Simulation summary

When AgInSe2 (I-42d) is measured, the band gap is 1.19 eV (optical transmission edge). With revPBE+D3, we obtain for tetragonal silver indium selenide a calculated band gap of 0.06 eV. Calculations on ferroelectric tin thiohypodiphosphate (structure from r2SCAN relaxation) with GLLB-SC yield a calculated band gap of 3.41 eV. Experimentally, Mg2GeSe4 (Pnma) has a band gap of 2.02 eV (orthorhombic, single crystal). With G0W0@r²SCAN, we obtain for Mg$_2$GeSe$_4$ (Pnma) (structure from r2SCAN relaxation) a calculated band gap of 3.06 eV. Calculations on K2NiF4-type distrontium ruthenate with B3LYP yield a calculated band gap of 1.85 eV.